Calculations on Ga2PSb (P3m1) with PET-OMAD-S (machine-learned potential) yield a formation energy per atom of -0.19 eV atom⁻¹.
Calculations on In2AlN3 (P-3m1) (+1.5% shear strain between [0001] and [11-20]) with DFT (PBEsol) yield a lowest zone-center optical phonon frequency (negative if imaginary) of 110.8 1/cm, an orientation-averaged phonon thermal conductivity at room temperature of 7.498 W m-1 K-1, a basal-plane (⊥ c) lattice thermal conductivity at room temperature of 7.545 W m-1 K-1, a phonon thermal conductivity along the c-axis at room temperature of 7.402 W m-1 K-1 and an average lattice thermal conductivity of the isotopically pure crystal at room temperature of 7.502 W m-1 K-1.
With AM05, we obtain for ZnSe (+2% biaxial strain in (111), no Poisson relaxation) a calculated minimum direct band gap of 1.080 eV. Experiment gives unstrained ZnSe (zincblende, F-43m) a band gap of 2.7 eV (298 K).
With PET-OMAD-S (machine-learned potential), we obtain for hcp Y (P63/mmc) (remark: without LO-TO splitting) a highest-frequency Γ mode without LO–TO splitting of 122 1/cm.
Calculations on Ga3P2As (I-4m2) with DFT (PBEsol) yield a formation energy per atom of -0.37 eV atom⁻¹.
With DFT (PBEsol), we obtain for In2GaP3 (I-4m2) a formation energy per atom of -0.25 eV atom⁻¹.
With PET-OMAD-S (machine-learned potential), we obtain for Ga4SbN3 (P-43m) an average volume per atom of 15.0 Å^3/atom.
Calculations on Al (I41/amd) with DFT (PBEsol) yield an average volume per atom of 18.8 Å^3/atom. Experiment gives Al (Fm-3m) a volume of 16.60 Å³/atom (diffraction).